Computed values

Formula & Space group & System & Theory & Remark & Result & measured \\
\hline
KBaAs & F-43m & - & DFT-PBEsol & - & volume 38.2 Å3/atom & - \\
cubic K$_{2}$YO$_{6}$Cl & No. 225 & - & DFT-PBEsol & - & incompressibility 128 GPa & - \\
2H-WSe$_{2}$ & - & - & r2SCAN+D3(BJ) & - & lattice constant a 3.299 Å; unit-cell edge length c 13.07 Å; volumetric mass density 9.210 g/cm^3; ⟨d$_{NN}$⟩ 2.530 Å; shortest bond length from Se to its first coordination sphere 2.530 Å; largest Se–ligand distance in the first coordination shell 2.530 Å & a = 3.28, c = 12.98 Å (hexagonal), density = 9 g/cm³ (hexagonal) \\
cubic NaLi$_{3}$H$_{4}$ & No. 221 & - & DFT-PBEsol & - & incompressibility 33 GPa & - \\
TiNbWAl & P4mm & - & DFT-r2SCAN & - & lowest zone-center optical phonon frequency (negative if imaginary) 151.8 cm⁻¹ & - \\
SrPtGe3 & I4mm & - & DFT-PBEsol & - & DOS within ~0.2 eV of E$_{F}$ 0.324 states/eV per atom; intraband plasma frequency ω$_{p}$ (isotropic average) 4.726 eV; ħω_p,ab 5.000 eV; Drude ħω_p (c-axis component) 4.124 eV; directionally averaged resistivity–mean free path product 17.59 10⁻¹⁶ Ω m²; ρλ figure of merit for basal-plane transport 16.37 10⁻¹⁶ Ω m² & - \\
cubic MgIrAgAl & No. 216 & - & rev-vdW-DF2 & - & volume 15.3 Å3/atom & - \\
cubic perovskite LaFeO$_{3}$ & - & - & DFT-PBEsol & doubtful & volume 11.0 Å3/atom & LaFeO3 (Pnma): volume = 12.10 Å³/atom (50 K, diffraction) \\
orthorhombic RbKS & No. 62 & - & DFT-HSE06 & - & formation energy from the elements -1.12 eV per atom & - \\
hexagonal BaCdOSe & No. 186 & +1.5% biaxial strain in (0001), no Poisson relaxation & DFT-HSE06 & - & calculated E$_{gap}$ 2.53 eV & - \\
tetragonal HgCdC$_{4}$N$_{4}$S$_{4}$ & No. 82 & with the lattice vectors of HgZnC$_{4}$N$_{4}$S$_{4}$ & DFT-HSE06 & - & calculated E$_{gap}$ 3.73 eV & unstrained HgCdC4N4S4 (I-4): band gap = 3.27 eV \\
orthorhombic CuGeO$_{3}$ & - & uniaxial [010] strain of -1% & r2SCAN+D3(BJ) & not the ground state & lowest zone-center optical phonon frequency (negative if imaginary) 55.99 cm⁻¹ & - \\
CuAu-type InMg & - & - & TPSS & doubtful & ⟨v$_{F}$⟩ 12.70 10⁵ m/s & - \\
Cd2SiS4 & I-42m & - & r2SCAN+D3(BJ)-ATM & - & lowest zone-center optical phonon frequency (negative if imaginary) 64.44 cm⁻¹; mean high-frequency relative permittivity 4.893; long-wavelength refractive index n$_{∞}$ averaged over polarisation directions 2.212; signed birefringence (n$_{ε}$ − n$_{ω}$) -0.013 & - \\
orthorhombic B$_{2}$NP & No. 31 & - & DFT-r2SCAN & - & formation energy from the elements -0.39 eV per atom & - \\
cubic HfRuCoSi & No. 216 & - & HSEsol & - & C44 101.6 GPa; maximum local spin moment 1.411 μ_B; Voigt-Reuss-Hill Poisson ratio ν$_{VRH}$ 0.322; longitudinal sound velocity v$_{l}$ (polycrystalline) 5.523 km/s; aggregate shear-wave velocity V$_{S}$ 2.831 km/s; Debye temperature from elastic constants 394.6 K & - \\